First-principles data

crystal & symmetry & case & method & result & experiment \\
\hline
trigonal ZnMn₂As₂ & P3̄m1 & - & rev-vdW-DF2 & average volume per atom 17.6 Å³/atom & volume 19.13 Å³/atom (diffraction) \\
marcasite-type OsP2 & Pnnm & - & revTPSS & formation enthalpy -0.50 eV per atom & formation enthalpy -31.5 kcal/mol (298 K) \\
defect chalcopyrite cadmium thiogallate & I4̄ & r²SCAN-relaxed geometry & DD-r2SCANH with spin-orbit coupling & theoretical minimum vertical gap between the valence and conduction bands 3.85 eV & smallest direct gap 3.25 eV (thiogallate, 300 K, forbidden transition, optical) \\
zircon-type terbium orthophosphate & - & - & PBE+D3 & bulk modulus 145 GPa & - \\
TaFe2 & P63/mmc & - & DFT-PBE & cell length a 4.778 Å; c lattice constant 7.877 Å & a = 4.816, c = 7.868 Å (C14) \\
tetragonal tin tetrafluoride & I4/mmm & - & vdW-DF2 & cell length a 4.192 Å; c lattice constant 8.077 Å & a = 4.044 Å (powder, Guinier-de Wolff X-ray diffraction) \\
K2Cd(CN)4 & Fd-3m & - & rVV10 & average volume per atom 23.8 Å³/atom & volume 24.06 Å³/atom (diffraction) \\
monoclinic KLuW & - & - & optB88-vdW & formation enthalpy -2.81 eV per atom & - \\
orthorhombic Sn₃CdCs₂Se₈ & P2₁2₁2₁ & - & DFT (LDA) & cell length a 7.782 Å; lattice parameter b 12.194 Å; c lattice constant 18.128 Å & a = 7.934, b = 12.734, c = 18.539 Å (293 K, diffraction, on the paper's own axes) \\
C15 HfCo2 & Fd-3m & - & DFT (r2SCAN) & average volume per atom 13.6 Å³/atom & volume 13.68 Å³/atom (diffraction) \\
cubic Rh₃Nb & Pm3̄m & - & r2SCANh & average volume per atom 14.3 Å³/atom & volume 14.43 Å³/atom (diffraction) \\
rhombohedral caesium germanium bromide & R3m & geometry optimized at the r²SCAN+rVV10 level & HSE06 with spin-orbit coupling & theoretical minimum vertical gap between the valence and conduction bands 1.47 eV & - \\
xenotime yttrium orthophosphate & I4₁/amd & - & vdW-DF2 & cell length a 7.013 Å; c lattice constant 6.165 Å & a = 6.878, c = 6.036 Å (xenotime) \\
chalcopyrite zinc germanium arsenide & - & - & r2SCAN0 & isotropic shear modulus 47.4 GPa; isotropic modulus of elasticity E 118 GPa; isotropic Poisson ratio ν 0.240; C11 119 GPa; C12 52.7 GPa; C13 54.2 GPa & - \\
C15 Fe₂Y & Fd3̄m & - & DFT-PBE & average volume per atom 16.0 Å³/atom & - \\
zinc-blende AlP & F-43m & - & r2SCAN0 & high-frequency dielectric constant ε∞ 6.82 & electronic permittivity 7.4 (cubic) \\